{"compound": "lithium sodium sulfate (NaLiSO4)", "space_group": "#159", "method": "r2SCAN meta-GGA", "net moment [μB/atom]": 0.00}
{"compound": "AuKPo", "space_group": "#51", "method": "DFT (PBEsol)", "volume [Å³/atom]": 36.1}
{"compound": "ZnCd2TeO6", "space_group": "#146", "method": "DD-r²SCANH with spin-orbit coupling", "excess of the least direct gap over the band gap by DD-r2SCANH [eV]": 0.03}
{"compound": "ScMg6In3B8 (scandium magnesium indium boride)", "space_group": "#187", "method": "r2SCAN meta-GGA", "energy of formation [eV/atom]": -0.27}
{"compound": "alpha-lithium gallate", "method": "r2SCAN meta-GGA", "density [g/cm³]": 5.13, "energy above competing phases [meV/atom]": 38, "cohesive energy [eV/atom]": 4.70, "measured": "LiGaO2 (orthorhombic, Pna21): density 4.175 g/cm³"}
{"compound": "Na2HfSe3", "space_group": "P-31m", "system": "anion: Se", "method": "r²SCAN+rVV10", "energy of hydrolysis to H2Se [eV per H₂O]": -0.36}
{"compound": "LiBaAs (lithium barium arsenide)", "space_group": "#187", "method": "r²SCAN+rVV10", "density-of-states mass of the holes [mₑ]": 0.573, "holes' distance to the next band at their edge [eV]": 0.51, "contrast between the electrons' and the holes' directions": 1.7, "mean mass of the heavier carrier [mₑ]": 0.28}
{"compound": "Li2ZnSe2 (lithium zinc selenide)", "space_group": "#10", "method": "r²SCAN+rVV10", "energy of formation [eV/atom]": -1.15}
{"compound": "BeGeO3", "space_group": "#12", "method": "r²SCAN, averaged at 300 K", "mean hole mass [mₑ]": 2.23}
{"compound": "IrCuGaAl", "space_group": "Cmme", "method": "DFT (PBEsol)", "rise of the phonon-limited resistivity with temperature at 300 K [% per K]": 0.37}
{"compound": "LaNi5P3 (lanthanum nickel phosphide)", "space_group": "#63", "method": "r2SCAN meta-GGA", "energy of formation [eV/atom]": -0.86}
{"compound": "rubidium metaborate (RbBO2)", "space_group": "#167", "method": "r²SCAN+rVV10", "change of the mean refractive index with pressure [10⁻³ per GPa]": 12.23, "largest stress-optic coefficient [per TPa]": 7.29, "largest acousto-optic figure of merit for longitudinal sound [10⁻¹⁵ s³/kg]": 6.60, "largest Brillouin figure n⁷p²/ρv [10⁻⁹ m² s/kg]": 113.4}
{"compound": "AlB2-type tungsten diboride", "method": "r2SCAN meta-GGA", "volume [Å³/atom]": 8.8, "measured": "volume 8.03 Å³/atom (diffraction)"}
{"compound": "Pd-Pb compound Pd2Pb3", "space_group": "#194", "method": "r2SCAN meta-GGA", "density [g/cm³]": 11.51, "energy above competing phases [meV/atom]": 11, "cohesive energy [eV/atom]": 3.57, "states at Fermi level [per eV per atom]": 0.36}
{"compound": "SbOCl", "space_group": "P21/m", "method": "HSE06+D3", "computed band gap [eV]": 3.10}
{"compound": "Laves phase Bi2Rb", "method": "r²SCAN+rVV10", "volume [Å³/atom]": 36.3}